DFT results

ordered GeSe₀.₇₅S₀.₂₅ (R3m) by rev-vdW-DF2 → volume 23.3 Å³ per atom
C40 tantalum disilicide by DFT (PBEsol) → volume 14.3 Å³ per atom; vs experimental value: volume = 14.47 Å³/atom (diffraction)
WZrN₂ (P-6m2) by DFT (PBE) → formation energy -0.76 eV per atom
EuFe2As2 (I4/mmm), (101) surface, 3.7 Å film by DFT (PBEsol) → calculated band gap 0.00 eV; vs experimental value: bulk EuFe2As2 (tetragonal ThCr2Si2-type, I4/mmm): band gap = 0 eV (metallic, no gap)